We ran AM05 on a P$_\text{C}$ center in C1 Si3 (space group R$\bar{3}$m, no. 166) (1 of 8 replaced) and found that its N(E) within ~0.4 eV of E$_F$ is 0.183 states/eV per atom. We ran PBEsol on Al5 As6 Ga2 P1 (space group Cm, no. 8) (remark: doubtful: it includes the strain energy of another functional's geometry) and found that its E$_{form}$ is -0.41 eV/atom. We ran LDA (VWN) on a Cl$_\text{S}$ center (site 3 of 4) in Mo4 S4 Se1 Te3 (space group P3m1, no. 156) (25% Cl doping) and found that its N(E) within ~0.4 eV of E$_F$ is 0.297 states/eV per atom. We ran PBE+D3(BJ) on Ga2TeSe (space group R3m) and found that its V/N is 27.0 Å^3/atom. We ran PBE on a Sn$_\text{Ti}$ center in a sheet of ordered TiCl$_{1.5}$Br$_{1.5}$ (1 of 8 replaced) and found that its total spin magnetic moment of the cell is 6 μB and its largest local spin magnetic moment μ$_{spin}$ is 0.788 μB. When bcc tantalum is calculated with PBEsol, the V/N is 17.6 Å^3/atom. In the lab, it shows a volume of 18.01 Å³/atom (diffraction). When the (110) surface of zinc-blende CdTe (space group F-43m) (7.0 Å film) is calculated with HSE06@PBE, the calculated smallest direct gap is 2.133 eV. Experiment gives bulk CdTe (F-43m) a band gap of 1.45 eV (298 K). When Cd1 Mg1 O4 Zn2 (space group P3m1, no. 156) is calculated with PBEsol, the harmonic mean of the directional hole effective masses is 0.604 m_e. We ran r²SCAN on a sheet of InS and found that its calculated VBM–CBM gap is 2.12 eV. When a N$_\text{O}$ center in Cs1 O6 Os2 (space group I4$_1$/amd, no. 141) (1 of 24 replaced) is calculated with PBEsol, the substitution energy E$_{sub}$ is 2.18 eV. We ran PBEsol on a V$_\text{O}^{0}$ center (site 2 of 2) in Al1 Ga2 In1 O6 (space group R3, no. 146) (40-atom host supercell, chemical potentials taken from the elemental phases) and found that its ΔE$_f$ is 5.03 eV. When In2PAs (space group Pm) is calculated with LAK (remark: doubtful: it includes the strain energy of another functional's geometry), the E$_{form}$ is -0.44 eV/atom. We ran PBEsol on LiBiO3 (space group R-3c) and found that its E$_{form}$ is -1.25 eV/atom. We ran PBE on In5GaP6 (space group P3m1) and found that its G$_{Hill}$ is 33.16 GPa, its E$_{VRH}$ is 84.29 GPa, its c$_{11}$ is 110.8 GPa and its c$_{12}$ is 38.84 GPa. When a Ga$_\text{In}$ center in Bi1 In1 Ni3 (space group P$\bar{6}$m2, no. 187) (1 of 6 replaced) is calculated with PBE, the N(E) within ~0.4 eV of E$_F$ is 0.696 states/eV per atom. We ran PBE on ScF3 (space group Pm-3m) (remark: doubtful) and found that its harmonic mean of the directional hole effective masses is 3.442 m_e.